Calculated properties

compound; symmetry; case; method; remark; result; experimental value
ScBiSb2Se6; Cm; -; r²SCAN+D3(BJ); -; volume per atom 27 Å^3/atom; -
Ta3B2; P4/mbm; -; rMS-RPBEl; -; near-Fermi-level density of states (DOS, window half-width ≈ 0.4 eV) 0.274 states/eV per atom; -
RbNiBr3; P63/mmc; -; DFT-HSE06; not the ground state; volume per atom 30 Å^3/atom; volume = 28.40 Å³/atom (diffraction)
C14 Laves phase NbCo2; -; Hf-on-Nb substitution, site fraction 1/12; DFT-PBEsol; -; "near-Fermi-level density of states (DOS, window half-width ≈ 0.4 eV) 1.443 states/eV per atom; spin polarization P close to the Fermi level -6.88 %; total magnetization of the cell 9.443 μB; maximum local spin moment 0.611 μB"; -
CoPt2Cu4; Immm; (010) surface, film thickness 3.6 Å; PET-OMat-S (machine-learned potential); -; γ_surf 1.7 J m-2; -
Sn2PtS6; C2/m; -; SevenNet-0+D3(BJ) (machine-learned potential); -; volume per atom 21 Å^3/atom; -
beta-Si3N4; P63/m; Nb-on-Si substitution, 4.17% Nb-doped; DFT-r2SCAN; -; total magnetization of the cell 1 μB; -
Na3Bi; P-3c1; -; DFT-HSE06; -; calculated bandgap 0.2 eV; Na3Bi (6-layer polytype, P63/mmc): band gap = 0.07 eV (film, 4 layers, 4.5 K, scanning tunnelling spectroscopy)
Au2Zn2Al; P2/c; neutral Al-on-Zn antisite (12-fold site), 30-atom host supercell; DFT-PBEsol; -; near-Fermi-level density of states (DOS, window half-width ≈ 0.4 eV) 0.275 states/eV per atom; -
AgCuF3; Pnma; (100) surface, film thickness 5.5 Å; SevenNet-l3i5 (machine-learned potential); -; γ_surf 0.1 J m-2; -
YWO4; Cmmm; (010) surface, film thickness 6.9 Å; DFT-HSE06; -; calculated bandgap 0.0 eV; -
MoInO4; I41md; -; DFT-PBEsol; -; volume per atom 12 Å^3/atom; -